Simulation summary

Fe2As2O7 (space group P21/c); HSE06 (remark: doubtful); calculated bandgap energy 1.36 eV
CBr3F3Si (space group C2/m); r²SCAN+D3(BJ); volume 23.7 A^3/atom
Mg3V2Se8 (space group R-3m); PBEsol+DMFT; calculated bandgap energy 0.36 eV
Be8HfTi3 (space group Fmmm), using the Be8HfZr3 cell parameters; HSE06; density of electronic states g(E) within roughly 0.4 eV on either side of the Fermi level 0.518 states/eV per atom
CaAu4In2Sn (space group R-3m); HSE03; density of electronic states g(E) within roughly 0.2 eV on either side of the Fermi level 0.329 states/eV per atom
TaNb5C3Te6 (space group Cm); HSE03; calculated bandgap energy 0.00 eV
MgTiCdGa (space group Pmmm), (010) biaxial strain, ε = -0.5%; MACE-MPA-0 (machine-learned potential); volume 17.9 A^3/atom
RbYIn2Br6 (space group R3); vdW-DF-cx; harmonic average of the effective mass of holes over crystal directions 1.401 mₑ
BeCdHgTe3 (space group P3m1); r2SCAN; volume 31.1 A^3/atom
MgBi2O6 (space group Cmmm); r2SCAN; configurational energy (P42/mnm ordering taken as zero) 55.53 meV per atom
Al7P2BiSb4 (space group R3m); PET-OMat-S (machine-learned potential) (remark: without LO-TO splitting); highest-frequency Γ mode without LO–TO splitting 417 1/cm
Ga3B3N4As2 (space group Amm2); r²SCAN+D3(BJ); R(589 nm) 21.55 %; optical constant n at 589 nm 2.714; optical constant k at λ = 589 nm 0.209; optical constant n at 193 nm 1.954; optical constant k at λ = 193 nm 1.868
HfAg3 (space group P4/nmm); PBEsol; calculated bandgap energy 0.00 eV
LaNiGe (space group P63/mmc); MACE-MPA-0 (machine-learned potential) (remark: without LO-TO splitting); highest-frequency Γ mode without LO–TO splitting 208 1/cm
Cs2NaMnH6 (space group P-3m1), +3% (0001) biaxial strain, out-of-plane dimension fixed; PBEsol; magnetization M 0.20 μ_B/atom
Sc2S (space group P63mc), pressure: 3 GPa; MS0; density of electronic states g(E) within roughly 0.2 eV on either side of the Fermi level 0.868 states/eV per atom
MoNb2Se3Te3 (space group P3m1); HSE06; calculated bandgap energy 0.00 eV
NiPd2Co (space group I4/mmm); LDA; volume 12.3 A^3/atom
Ba4CaO5 (space group I4/m); PBEsol; stiffness matrix element C13 47.68 GPa; stiffness matrix element C33 132.3 GPa; stiffness matrix element C44 36.16 GPa; νH 0.283; longitudinal wave velocity of the polycrystalline aggregate 4.742 km s⁻¹; transverse acoustic velocity vT in polycrystalline form 2.606 km s⁻¹
C6N6S3 (space group P21); MACE-MPA-0+D3(BJ) (machine-learned potential) (remark: doubtful: it relaxed to a cell whose proportions differ from the given one's by over 8%); volume 16.3 A^3/atom [measured: C6N6S3 (Pbca): volume 18.88 Å³/atom (diffraction)]
C20F14N4 (space group P-1), pressure: 3 GPa; r²SCAN+D3(BJ) (remark: doubtful); average electron effective mass 4.19 mₑ
Ag6SeO6 (space group R-3), (11-20) biaxial strain, ε = +2%; HSE06; calculated min. direct gap 1.307 eV; elastic strain energy 1.987 meV per atom; average in-plane stress (tensile positive) 1.268 GPa
Sr6SnSiO2 (space group P4/mmm), on the lattice of Ca6SnSiO2; LAK; calculated bandgap energy 0.00 eV
BaCoC2O6 (space group R-3m), FM state; r2SCAN; magnetization M 0.30 μ_B/atom
ScRhInAl4 (space group P4/mmm); PBEsol; E_f -0.59 eV per atom
Zn3AsCl2Br (space group Pm); MACE-MPA-0 (machine-learned potential) (remark: without LO-TO splitting); highest-frequency Γ mode without LO–TO splitting 261 1/cm
Ni3GeTe2 (space group P63/mmc); rev-vdW-DF2; E_f -0.26 eV per atom
VIrSe4 (space group C2/m); N12; density of electronic states g(E) within roughly 0.2 eV on either side of the Fermi level 0.929 states/eV per atom; spin polarization around the Fermi energy 35.91 %; maximum local spin moment 0.947 Bohr magnetons
Sc2InP (space group R-3m); PBEsol; volume 21.2 A^3/atom
orthorhombic perovskite MgTiO3 (space group Pnma); HSE06; incompressibility 206 GPa [measured: MgTiO3 (R-3): bulk modulus 161 GPa (single crystal, high-pressure single-crystal X-ray diffraction)]
Zn4SeTe3 (space group Cmmm); r2SCAN; density of electronic states g(E) within roughly 0.2 eV on either side of the Fermi level 0.388 states/eV per atom
Cr2FeNi3 (space group P4/mmm); LDA; volume 10.3 A^3/atom